Simulation summary

| Crystal | Space group | Case | Functional | Remark | Result | experimental value |
|---|---|---|---|---|---|---|
| Be5CdS3Te3 | No. 156 | - | DFT-LDA | - | ΔH_f -0.6 eV/atom | - |
| HFeO2 | Pmn21 | +1.6% biaxial strain in the (001) plane | GGA-PBEsol | - | magnetic moment 0.2 Bohr magnetons per atom | - |
| NiSi4TiZr2 | No. 6 | - | GGA-PBE | - | DOS near E_F (about ±0.2 eV) 0.507 states/eV per atom | - |
| cubic SrTiO3 | Pm-3m | +1.6% biaxial strain in the (001) plane | GW (G₀W₀@PBE) | - | theoretical band gap 3.1 eV | unstrained SrTiO3 (Pm-3m): band gap 3.2 eV (powder, photoelectrochemical photocurrent spectrum) |
| GeO8Ti3 | No. 160 | - | GFN1-xTB (tight binding) | doubtful | direction-averaged hole mass m_h (harmonic mean) 2.326 mₑ | - |
| Pt2TaTe6 | No. 12 | - | DFT-LDA | - | average volume per atom 25 Å3/atom | - |
| Al2NiRh | No. 12 | - | PW91 | - | average volume per atom 14 Å3/atom | - |
| Ge2PdPt | No. 31 | +1% [100] uniaxial strain | AM05 | - | DOS near E_F (about ±0.2 eV) 0.284 states/eV per atom | - |
| CdPbS2 | No. 156 | - | PET-OMat-S (machine-learned potential) | - | average volume per atom 31 Å3/atom | - |
| MoNbO8V2 | No. 65 | - | GGA-PBE | - | length of lattice vector a 6.631 Å; cell parameter along the b axis 6.763 Å; lattice parameter c 5.819 Å; crystal density 5.329 g/cm^3; average nearest-neighbour interatomic distance 1.970 Å | - |
| B2InN3 | No. 194 | - | rev-vdW-DF2 | - | average volume per atom 13 Å3/atom | - |
| MgAu2SiS4 | - | sheet | HSE06@PBE | - | electron affinity (EA) 3.1 eV | - |
| MnHg2S3 | I-4m2 | +1% biaxial strain in the (100) plane | PET-OMat-S+D3(BJ) (machine-learned potential) | - | average volume per atom 24 Å3/atom | - |
| Na2O | Fm-3m | +4.5% shear strain between [001] and [110] | r2SCAN+D3(BJ) | doubtful | direction-averaged hole mass m_h (harmonic mean) 1.751 mₑ | - |
| Ni2PdPt | No. 119 | - | GGA-PBE | - | magnetic moment 0.5 Bohr magnetons per atom | - |
| KLaO6Zr2 | No. 51 | - | HSE06@PBE | - | theoretical band gap 5.3 eV | - |
| In3Ga2AsN6 | P3m1 | - | GFN1-xTB (tight binding) | - | average volume per atom 15 Å3/atom | - |
| GdNaO2 | No. 141 | biaxial ε_∥ = +3%, (001) plane | r2SCAN0 | - | highest spin moment of any atom 6.905 Bohr magnetons | - |
| Co2O4PdPt | No. 12 | biaxial ε_∥ = -2%, (010) plane | DFT-LDA | - | length of lattice vector a 11.57 Å; cell parameter along the b axis 2.837 Å; lattice parameter c 4.718 Å; crystal density 10.46 g/cm^3; average nearest-neighbour interatomic distance 1.865 Å; d_min(Co–first shell) 1.838 Å | - |
| titanium dioxide-II | - | -0.5% [001] uniaxial strain | r²SCAN | - | total energy per atom referenced to zero strain 0.217 meV/atom; uniaxial stress (tension positive) -1.400 GPa | - |
| ClFNa6O8S2 | No. 225 | - | GGA-PBEsol | - | length of lattice vector a 10.08 Å; crystal density 2.497 g/cm^3; average nearest-neighbour interatomic distance 1.858 Å | a = 10.1 Å (sulfohalite, powder X-ray diffraction), density 2.505 g/cm³ (sulphohalite) |
| CaPSY | No. 123 | - | SevenNet-0 (machine-learned potential) | - | average volume per atom 23 Å3/atom | - |
| Si5Sn | No. 156 | - | HSE | - | theoretical band gap 0.6 eV | - |
| rutile manganese(II) fluoride | - | - | GGA-PBEsol | doubtful | theoretical direct gap E_g,dir 1.976 eV | band gap 9.0 eV (rutile) |
| Ruddlesden-Popper strontium orthostannate | No. 139 | biaxial ε_∥ = -1%, (100) plane | PBE+D3 | - | conduction-band effective mass 0.37 mₑ | - |
| CNNbTi | No. 160 | - | GGA-PBEsol | - | DOS near E_F (about ±0.2 eV) 0.334 states/eV per atom; average v_F 6.511 10⁵ m/s | - |
| CdMg3S3Se3Zn2 | No. 157 | +2.4% [0001] uniaxial strain | PBEsol+U | - | direction-averaged hole mass m_h (harmonic mean) 0.359 mₑ | - |
| AlAs5In4 | No. 160 | - | PET-MAD-S 1.6+D3(BJ) (machine-learned potential) | - | bulk elastic modulus 61 GPa | - |
| NiRhRu2 | No. 47 | - | PET-OMat-S (machine-learned potential) | - | average volume per atom 13 Å3/atom | - |
| α-germanium telluride | - | biaxial ε_∥ = -0.8%, (11-20) plane | GGA-PBEsol | - | relative change in the (11-20) interplanar spacing 0.356 % | - |
| Hg2Te3Zn | No. 5 | - | r2SCAN+SOC | - | ΔH_f -0.3 eV/atom | - |
| B2 iron monoaluminide | - | - | PBE+D2 | - | theoretical band gap 0.0 eV | band gap 0 eV (metallic, no gap) |